Calculations on orthorhombic CoCl2·2H2O (Cmce) with DFT (r2SCAN) yield a theoretical density of 2.65 g/cm³, an energy above the convex hull of competing phases of 21 meV per atom and an E_coh per atom of 3.51 eV per atom. As measured, CoCl2(H2O)2 (C2/m) has a density of 2.477 g/cm³ (298 K).

With DFT (r2SCAN), we obtain for monoclinic Lu4Zn15 (C2/m) a V/N of 16.9 Å3/atom.

Calculations on rhombohedral SrI2 (R-3m) with r²SCAN+rVV10 yield a calculated band gap E_g of 4.04 eV.

With r²SCAN+D3, we obtain for monoclinic (PH3Cl2)(BrCl) (Cm) a heat of formation of -0.36 eV per atom.

With r²SCAN linear response, mean field, we obtain for CsZnFeTe3 (Pmm2) a molecular-field Néel point from a linear-response calculation of 1073 K.

Calculations on tetragonal NaMgSb (P4/nmm) with DFT-PBE yield a V/N of 27.9 Å3/atom. Experimentally, NaMgSb (P4/nmm) has a volume of 27.57 Å³/atom (diffraction).

Calculations on monoclinic Ta2O3F4 (P21/m) with r²SCAN+rVV10 yield a magnetic moment per atom of 0.00 μB/atom.

With hybrid DFT (HSE06), we obtain for monoclinic Mg2NbN3 (C2/c) a calculated direct band gap of 3.08 eV and a theoretical density of 4.17 g/cm³.